First-principles data

Within HSEsol, MgPbSrH6 [P3m1] (at the lattice parameters of BaSrMgH6) is found to have a theoretical smallest direct gap of 3.082 eV.
Within DFT (r2SCAN), A15 PtV3 [Pm-3n] (+2% isotropic strain within the (001) plane) is found to have a volume of 14.1 Å³ per atom. Measurements on unstrained PtV3 (Pm-3n) find a volume of 13.89 Å³/atom (diffraction).
NiPt2La [P4/mmm] was studied in PET-OMat-S (machine-learned potential), where its lowest optical phonon at the zone centre (negative if imaginary) equals 62.46 cm⁻¹.
Sc4C3 [I-43d] (-0.8% isotropic strain within the (110) plane) was studied in hybrid DFT (HSE06), where its density equals 3.874 g/cm³, its mean distance to the nearest neighbour equals 2.241 Å, its shortest distance from Sc to its first shell of neighbours equals 2.241 Å, its longest distance from Sc to its first shell of neighbours equals 2.253 Å and its strain normal to the (110) plane equals 0.542 %.